Calculated properties

ZnCaGe2O6 (R3)
functional: r2SCAN
volume: 12 Å³ per atom
measured: ZnCaGe2O6 (C2/c): volume 12.01 Å³/atom (298 K, diffraction)